Computed values

BaZnCd (space group C2/m), on the lattice of BaZnIn
functional: GGA-PBEsol
electron-phonon resistivity at 300 K: 71.4 μΩ-cm

Ti3VC2Sb2 (space group P3m1)
functional: GGA-PBEsol
electron-phonon resistivity at 300 K: 20.1 μΩ-cm

HfGe (space group Fm-3m)
functional: r2SCAN meta-GGA
remark: doubtful: two programs disagree under PBEsol
electron-phonon resistivity at 300 K: 24.4 μΩ-cm
lab value: HfGe (Pnma): resistivity = 160 μΩ cm (polycrystal, 293 K, four-probe)

AgAl7 (space group C2/m)
functional: GGA-PBEsol
electron-phonon resistivity at 300 K: 6.6 μΩ-cm

NiRhAl2 (space group P3m1), on the lattice of NiCuAl2
functional: r2SCAN meta-GGA
electron-phonon resistivity at 300 K: 12.6 μΩ-cm

RhPt (space group Pmmn)
functional: GGA-PBEsol
electron-phonon resistivity at 300 K: 8.5 μΩ-cm

Au3Ag3Al2 (space group P-62m)
functional: GGA-PBEsol
electron-phonon resistivity at 300 K: 10.5 μΩ-cm

PtPd5As (space group P4/mmm)
functional: GGA-PBEsol
electron-phonon resistivity at 300 K: 11.5 μΩ-cm

TaTiCN (space group Pmn21)
functional: r2SCAN meta-GGA
electron-phonon resistivity at 300 K: 34.2 μΩ-cm

CaInGe (space group C2/m), on the lattice of SrInGe
functional: GGA-PBEsol
electron-phonon resistivity at 300 K: 55.4 μΩ-cm

MgAg6Al (space group P-6m2)
functional: r2SCAN meta-GGA
electron-phonon resistivity at 300 K: 6.6 μΩ-cm

PtSi2 (space group Cmce), on the lattice of NiSi2
functional: GGA-PBEsol
electron-phonon resistivity at 300 K: 22.1 μΩ-cm